Simulation summary

SrCu2SiS4 in P-42c, no. 112
functional: HSE12s
theoretical energy gap: 2.12 eV
measured: SrCu2SiS4 (trigonal): band gap 3.4 eV

CsCoS2 in R3m
functional: HSE06
theoretical energy gap: 2.06 eV

AlAsO4 in C2221, no. 20, constrained to the GaAsO4 lattice
functional: HSE06
theoretical energy gap: 6.22 eV

SiO2 in Cc, no. 9, +1.5% shear deformation between [010] and [001]
functional: WC
theoretical energy gap: 6.15 eV
measured: unstrained SiO2 (α-quartz, P3121): band gap 8.9 eV

Mg7SnO8 in R-3m, no. 166
functional: LDA
theoretical energy gap: 0.54 eV

Ba2SiO4 in P21/m, no. 11
functional: r2SCAN-L
theoretical energy gap: 4.65 eV

ordered W0.375Mo0.625 in Imm2, no. 44, constrained to the Nb3Mo5 lattice
functional: HSE06
theoretical energy gap: 0.00 eV

6R-TaSe2 in R3m, +0.5% biaxial strain in the (0001) plane
functional: LDA
theoretical energy gap: 0.00 eV
measured: unstrained TaSe2 (2H, P63/mmc): band gap 0 eV (a metal, no gap)

C6H7N3OS in P21/c, at 2 GPa
functional: DD-r2SCANH
theoretical energy gap: 4.32 eV

TiWCSi in R3m, no. 160, under biaxial strain of -2.4% in the (0001) plane
functional: r²SCAN
theoretical energy gap: 0.00 eV

Ti3Se5 in C2/c, no. 15, +1.2% strain applied along the [010] axis
functional: GFN1-xTB (tight binding)
theoretical energy gap: 0.00 eV

MgHfN2 in P3m1, no. 156
functional: PBEsol
theoretical energy gap: 2.36 eV

InGaZnO4 in R3m, no. 160
functional: HSE06
theoretical energy gap: 3.01 eV
measured: InGaZnO4 (R-3m): band gap 3.27 eV (powder, optical gap)

C8H26B2N4 in P-1
functional: HSE06+D3
theoretical energy gap: 5.18 eV

MnFe2PdNi2 in P4mm, no. 99
functional: PBEsol+DMFT
theoretical energy gap: 0.00 eV

Cd3HfRh8 in P3m1, no. 156
functional: BEEF-vdW
theoretical energy gap: 0.00 eV

CrNi2 in Pnma, no. 62
functional: HSE06
theoretical energy gap: 0.00 eV

Pb2Li2STeF2 in P4mm, no. 99
functional: TASK
theoretical energy gap: 2.11 eV

zircon-type LuVO4 in I41/amd, no. 141, -0.5% strain applied along the [110] axis
functional: DD-PBE0
theoretical energy gap: 4.93 eV
measured: unstrained LuVO4 (I41/amd): band gap 3.87 eV (luminescence excitation spectra)

YMn3Ga9 in C2/m, no. 12, +1.5% strain applied along the [001] axis
functional: HSE06
theoretical energy gap: 0.00 eV

CrRu2Rh6 in C2/m, no. 12, under biaxial strain of +1.2% in the (001) plane
functional: HSE06
theoretical energy gap: 0.00 eV

AgInSe2 in Amm2, no. 38
functional: HSE06
theoretical energy gap: 0.00 eV
measured: AgInSe2 (chalcopyrite, I-42d): band gap 1.23 eV (200 K, optical absorption)

alpha-O in C2/m, -4.5% biaxial strain in the (100) plane, other dimensions held
functional: rVV10
remark: doubtful: the cells may differ in a second way, such as a distortion that only some of them made, so their differences needn't come from the stated change
theoretical energy gap: 1.08 eV

TiCo2Sn in P4/mmm, no. 123, under biaxial strain of +1% in the (001) plane, other dimensions fixed
functional: HSE06
remark: doubtful
theoretical energy gap: 0.00 eV